DFT results

PBEsol run on Nb3AsP2 [Cm], +4.5% biaxial strain in the (001) plane finished: V/N = 17 Å^3/atom
PBEsol run on Tl2SbBi [P4/mmm], -1% uniaxial strain along [001] finished: electronic DOS in a window of about ±0.2 eV centered on the Fermi energy = 0.480 states/eV per atom, average Fermi velocity = 6.527 10⁵ m/s, strain energy per atom = 0.236 meV per atom, σ (uniaxial, tension positive) = -0.399 GPa
PET-OMat-S (machine-learned potential) run on Zr2NbWC4 [C2/m] finished: bulk modulus = 264 GPa
PBE+D3 run on AlGaO₃ [R3, No. 146], +3% biaxial strain in the (0001) plane, other dimensions held finished: hole eff. mass (directional harmonic avg.) = 1.633 m₀
TPSS run on zinc-blende AlP [F-43m] finished: V/N = 21 Å^3/atom
PBEsol run on Al₄Pt [Ccce, No. 68] finished: volumetric mass density = 5.744 g/cm³, average nearest-neighbor distance = 2.536 Å, cell length a = 5.498 Å, cell parameter along the b axis = 11.59 Å, c-axis lattice parameter = 5.499 Å, ⟨d⟩ from the Al site to its 2 NNs = 2.554 Å
PBE run on cesium oxide [R3̄m, No. 166], -2% biaxial strain in the (0001) plane finished: cell length a = 4.178 Å, c-axis lattice parameter = 22.74 Å, volumetric mass density = 4.083 g/cm³, average nearest-neighbor distance = 2.868 Å, shortest O–neighbor distance in the first coordination shell = 2.868 Å, longest O–neighbour distance in the first coordination sphere = 2.868 Å; vs experiment: unstrained Cs2O (R-3m): a = 4.256, c = 18.99 Å (diffraction), density = 4.65 g/cm³
PBEsol run on Cl₃Cs₂I₃Rh [R3m, No. 160] (remark: doubtful: the smearing may have much effect on the result) finished: total magnetic moment per atom = 0.1 Bohr magnetons per atom
WC run on Ge₂LaPd₂ [I4/mmm, No. 139] finished: V/N = 19 Å^3/atom
LDA run on BiIn₄P₂Sb [R3m, No. 160] finished: V/N = 30 Å^3/atom
revPBE run on yttrium tantalate [P4̄m2, No. 115] (remark: doubtful: it includes the strain energy of another functional's geometry) finished: ΔE_f = -2.8 eV/atom; vs experiment: YTaO4 (M' monoclinic, P2/c): formation enthalpy = -2067 kJ/mol (powder, 298 K, oxide melt solution calorimetry with literature oxide enthalpies)
PW91 run on FeGeMn [P6₃/mmc, No. 194] finished: electronic DOS in a window of about ±0.2 eV centered on the Fermi energy = 0.762 states/eV per atom, electron spin polarization in an energy window around E_F = -23.67 %, largest local magnetic moment (spin contribution) = 2.323 μB
GW (G0W0 from PBE) run on AlO₆Sc₃ [R3, No. 146] finished: calculated band gap = 6.6 eV
SevenNet-l3i5 (machine-learned potential) run on yttrium niobate [Imm2, No. 44] finished: lowest optical phonon frequency at Γ (imaginary shown as negative) = 60.62 cm^-1
r2SCAN run on PtCoNi2Si4 [Pm], on the lattice of PtPdNi2Si4 finished: electronic DOS in a window of about ±0.2 eV centered on the Fermi energy = 0.289 states/eV per atom
PBE run on Cu₄OS [P4̄3m, No. 215], -1% uniaxial strain along [111] (remark: doubtful) finished: σ (uniaxial, tension positive) = 0.056 GPa
HSE06@PBE run on CdPbSSe [R3m, No. 160], -1% biaxial strain in the (10-10) plane finished: calculated min. direct gap = 1.386 eV
PBEsol run on HfO₄V [Pc, No. 7] finished: V/N = 10 Å^3/atom
vdW-DF-cx run on Co₈NbTiW₂ [P3m1, No. 156] finished: calculated band gap = 0.0 eV
LAK run on ordered Hf₀.₅Ti₀.₅VO₄ [Imm2, No. 44] finished: total magnetic moment per atom = 0.2 Bohr magnetons per atom
PBE run on Ir₂NiPtSi₄ [Pm, No. 6] finished: shortest Si–neighbor distance in the first coordination shell = 2.366 Å, longest Si–neighbour distance in the first coordination sphere = 2.815 Å
PBEsol run on ordered GaTe₀.₅Se₀.₅, two-dimensional crystal (remark: doubtful) finished: IP = 5.1 eV
r2SCAN run on ordered Ge₀.₂₅Si₀.₇₅O₂ [P3, No. 143] finished: electron band mass = 0.61 m₀
r2SCAN run on ordered GaSb₀.₈As₀.₂ [R3m, No. 160] (remark: doubtful: it includes the strain energy of another functional's geometry) finished: ΔE_f = -0.2 eV/atom
LDA run on ordered Zr₀.₅Ti₀.₅PdSi₂ [Pm, No. 6], -2% biaxial strain in the (100) plane finished: electronic DOS in a window of about ±0.2 eV centered on the Fermi energy = 0.322 states/eV per atom
PET-MAD-S 1.6 (machine-learned potential) run on GaBP2 [P3m1] finished: elastic stiffness coefficient c44 = 69.64 GPa, ν_H = 0.210, H_V (empirical estimate) = 12.19 GPa, longitudinal wave velocity of the polycrystalline aggregate = 7.646 km/s, polycrystalline transverse sound velocity = 4.633 km/s, θ_D from elastic constants = 608.4 K
PBE+D3(BJ) run on Zn2SnSiO6 [R3], +1.6% biaxial strain in the (0001) plane finished: calculated min. direct gap = 2.227 eV
PBEsol run on cesium lead chloride [I4/mcm, No. 140] finished: V/N = 34 Å^3/atom; vs experiment: CsPbCl3 (Pm-3m): volume = 35.22 Å³/atom (diffraction)
r2SCAN run on HgPbTe₂ [R3̄m, No. 166], at 2 GPa finished: V/N = 30 Å^3/atom
r2SCAN run on NbReS₆W, two-dimensional crystal finished: IP = 5.9 eV
SevenNet-l3i5 (machine-learned potential) run on CGeSe₄ [C2, No. 5] finished: ΔE_f = 0.2 eV/atom
MACE-MPA-0 (machine-learned potential) run on Se₂SnZn [R3̄m, No. 166] finished: elastic stiffness coefficient c44 = 25.13 GPa, ν_H = 0.364, longitudinal wave velocity of the polycrystalline aggregate = 3.636 km/s, polycrystalline transverse sound velocity = 1.683 km/s, θ_D from elastic constants = 197.4 K